First-principles data

Compound; Space group; Functional; Remark; Result; lab value
LaHCl2; R3m; rVV10; doubtful; mh* (harmonic average over directions) 1.799 mₑ; -
rhombohedral lanthanum gallium oxide; R-3c; DFT (r2SCAN); -; "a-axis lattice constant 5.539 Å; lattice constant c 13.36 Å; crystal density 7.204 g/cm³; mean nearest-neighbor separation 2.068 Å; min. O–1NN distance 1.979 Å; longest O bond length in the first coordination shell 1.979 Å"; "a = 5.543, c = 13.433 Å (diffraction); LaGaO3 (perovskite, Pnma): density 7.208 g/cm³ (from unit-cell volume)"